Computed values

Compound; Symmetry; System; expt.; Theory; Remark; ω_max(Γ) [cm-1]
ZrSi3Ge4; P3m1; -; -; SevenNet-0 (machine-learned potential); "doubtful: it relaxed to a cell whose proportions differ from the given one's by over 8%; without LO-TO splitting"; 439
MgFeF4; Cmmm; -; -; GGA-PBEsol; without LO-TO splitting; 509
Ba2LaTaO6; R-3; +4.5% biaxial strain in the (0001) plane; -; GGA-PBE; without LO-TO splitting; 699
NaCuH2S2; C2; -; -; r²SCAN; without LO-TO splitting; 2563
C15 Be2Ta; -; at 12 GPa; -; r²SCAN; without LO-TO splitting; 709
Nb4WCN4; R3m; -; -; PET-OMat-S (machine-learned potential); without LO-TO splitting; 667
HfSc3N4; Pm-3m; +1.5% uniaxial strain along [001]; -; GGA-PBE; without LO-TO splitting; 526
Cd4Zn2S3Se3; P3m1; -; -; Stillinger-Weber (force field); without LO-TO splitting; 423
TaW; Cmmm; -3.6% biaxial strain in the (100) plane; -; CHGNet 0.3.0 (machine-learned potential); without LO-TO splitting; 111
TiAgAl2; P4/mmm; at 6 GPa; -; r²SCAN; without LO-TO splitting; 370
CoMn3Te4; C2/m; -; -; MACE-MPA-0 (machine-learned potential); without LO-TO splitting; 155
2H-copper scandium oxide; -; -; -; GGA-PBEsol; without LO-TO splitting; 740
TaMoCo3Ni3; Pm; -; -; EAM (force field); without LO-TO splitting; 303
NbP (niobium phosphide); P-6m2; -2.25% biaxial strain in the (10-10) plane; unstrained NbP (non-centrosymmetric body-centred tetragonal (NbAs type), I41md): highest zone-centre phonon 389.2 cm⁻¹ (single crystal, 300 K, polarized micro-Raman); r²SCAN; without LO-TO splitting; 388
TiMo2AlCo8; P3m1; -; -; SevenNet-l3i5 (machine-learned potential); without LO-TO splitting; 403
ReSSe; -; two-dimensional crystal; -; GGA-PBE; without LO-TO splitting; 365